{"compound": "bulk Janus 2H-MoSSe", "method": "SCAN", "remark": "doubtful: it includes the strain energy of another functional's geometry", "E_f [eV atom⁻¹]": -0.8}
{"compound": "orthorhombic Au4Tl2S3", "space_group": "Pmmn", "system": "Ni substituting for Au (site 2 of 2), 1 in 16", "method": "r2SCAN", "substitution energy E_sub [eV]": 0.6}
{"compound": "monoclinic Ga3In3S2Te4", "space_group": "Cm", "system": "Pb substituting for Ga (site 2 of 3), 1 in 9", "method": "SevenNet-l3i5+D3(BJ) (machine-learned potential)", "substitution energy E_sub [eV]": 0.4}
{"compound": "Pb2SnSTe2", "space_group": "P-3m1", "system": "(11-20) surface, 4.4 Å film", "method": "PBEsol", "electron affinity χ [eV]": 3.4}
{"compound": "tetragonal RhCr", "space_group": "P4/mmm", "system": "(110) slab, 11.1 Å film", "method": "r2SCAN+rVV10", "workfunction [eV]": 4.6}
{"compound": "PbCdI4", "space_group": "C2/m", "system": "Bi substituting for Cd, 1 in 6", "method": "r2SCAN+D3(BJ)", "remark": "doubtful", "substitution energy E_sub [eV]": 2.0}
{"compound": "trigonal Al2CrTa3C2", "space_group": "P3m1", "system": "neutral Cr on the Al site (12-fold site), 32-atom cell", "method": "BEEF-vdW", "electronic density of states near the Fermi level (within about 0.4 eV) [states/eV per atom]": 0.553, "spin polarisation near the Fermi level [%]": 4.00, "total spin moment m_s of the cell [Bohr magnetons]": 2.41, "maximum spin magnetic moment on a single atom [Bohr magnetons]": 2.470}
{"compound": "trigonal Sn2As2Te5", "space_group": "P-3m1", "method": "rVV10", "theoretical ε(lowest unoccupied) − ε(highest occupied) [eV]": 0.177}
{"compound": "monoclinic CuAl", "space_group": "P2_1/m", "method": "r2SCAN", "atomic volume [A^3/atom]": 13, "observed": "CuAl (C2/m): volume 14.03 Å³/atom (diffraction)"}
{"compound": "tetragonal Pd9TiMg2", "space_group": "P4/mmm", "system": "neutral Pd on the Mg site, 48-atom cell", "method": "r2SCAN+D3(BJ)", "electronic density of states near the Fermi level (within about 0.4 eV) [states/eV per atom]": 0.780}
{"compound": "TiRhCuAl", "space_group": "F-43m", "method": "LDA", "electronic density of states near the Fermi level (within about 0.4 eV) [states/eV per atom]": 0.709}
{"compound": "La3RuIn", "space_group": "R3c", "system": "Mg substituting for In, 1 in 6", "method": "PBEsol", "substitution energy E_sub [eV]": 1.1}
{"compound": "CdZn5S5Se", "space_group": "R3", "system": "neutral Zn-on-Cd antisite, 48-atom cell", "method": "DD-r2SCANH", "theoretical largest E_g near the Fermi energy [eV]": 3.511, "theoretical ε(lowest unoccupied) − ε(highest occupied) [eV]": 3.511}
{"compound": "MgLaCuZn", "space_group": "F-43m", "system": "neutral Mg vacancy, 32-atom cell, from the pure elements", "method": "PBEsol", "remark": "doubtful", "E_form [eV]": 1.9}
{"compound": "tetragonal Ti2WHfO8", "space_group": "P-4m2", "system": "Nb substituting for W, 1 in 4", "method": "PBEsol", "electronic density of states near the Fermi level (within about 0.4 eV) [states/eV per atom]": 0.308}
{"compound": "stannite ZnCu2SiTe4", "space_group": "I-42m", "system": "As substituting for Te, 1 in 16", "method": "PBEsol", "remark": "doubtful", "substitution energy E_sub [eV]": 0.4}
{"compound": "La2AsSe", "space_group": "I41/amd", "method": "r2SCAN", "electronic density of states near the Fermi level (within about 0.2 eV) [states/eV per atom]": 0.399}
{"compound": "A15 V3Si", "space_group": "Pm-3n", "method": "WC", "electronic density of states near the Fermi level (within about 0.4 eV) [states/eV per atom]": 1.264}
{"compound": "orthorhombic Ni5Mn", "space_group": "Cmmm", "system": "(010) slab, 20.9 Å film", "method": "HSEsol", "magnetic moment [μ_B/atom]": 1.3}
{"compound": "Sc2SiSe", "space_group": "R-3m", "system": "(11-20) surface, 7.6 Å film", "method": "vdW-DF2", "electronic density of states near the Fermi level (within about 0.2 eV) [states/eV per atom]": 0.389}
{"compound": "trigonal W2Ta2SSe7", "space_group": "P3m1", "system": "neutral Ta vacancy (site 2 of 2), 48-atom cell, from the pure elements", "method": "HSE06+D3(BJ)", "remark": "doubtful: it includes the strain energy of another functional's geometry", "E_form [eV]": 4.7}
{"compound": "In3NPSb", "space_group": "Cm", "system": "neutral P-on-N antisite (site 2 of 2), 36-atom cell", "method": "HSE06", "electronic density of states near the Fermi level (within about 0.4 eV) [states/eV per atom]": 0.087}
{"compound": "Ti2WCu", "space_group": "P4/mmm", "method": "EAM (force field)", "remark": "doubtful: it relaxed to a cell whose proportions differ from the given one's by over 8%", "lowest optical phonon frequency at Γ (imaginary shown as negative) [cm^-1]": 133.8}
{"compound": "orthorhombic Cu2Ta3", "space_group": "Fmmm", "method": "r2SCAN", "electronic density of states near the Fermi level (within about 0.4 eV) [states/eV per atom]": 0.537}